DFT results

monoclinic ordered InSe$_{0.5}$S$_{0.5}$ (C2/c, No. 15) by r2SCAN+rVV10 -> conduction-band effective mass 0.32 m_e
KCrTe (P4/nmm) by r2SCAN+rVV10 -> conduction-band effective mass 0.19 m_e
monoclinic Cd1 S4 Sb2 (C2/m, No. 12) by r2SCAN+D4 -> conduction-band effective mass 0.45 m_e
monoclinic Au1 I4 Li1 (P2$_1$/c, No. 14) by r2SCAN+D4 -> conduction-band effective mass 0.77 m_e
rhombohedral As1 O3 Tl1 (R$\bar{3}$, No. 148) by DFT (r2SCAN) -> conduction-band effective mass 0.39 m_e
rhombohedral ordered Ba$_{0.5}$Ca$_{0.5}$S (R$\bar{3}$m, No. 166) by DFT (r2SCAN) -> conduction-band effective mass 0.45 m_e
cubic CdSe (F$\bar{4}$3m, No. 216) by r2SCAN+D4 -> conduction-band effective mass 0.11 m_e; vs observed: CdSe (F-43m): electron mass = 0.119 m_e (film, doped, 10.5 nm, 4.2 K, cyclotron resonance)
tetragonal Al1 P1 S4 (P$\bar{4}$2c, No. 112) by DFT (r2SCAN) -> conduction-band effective mass 0.82 m_e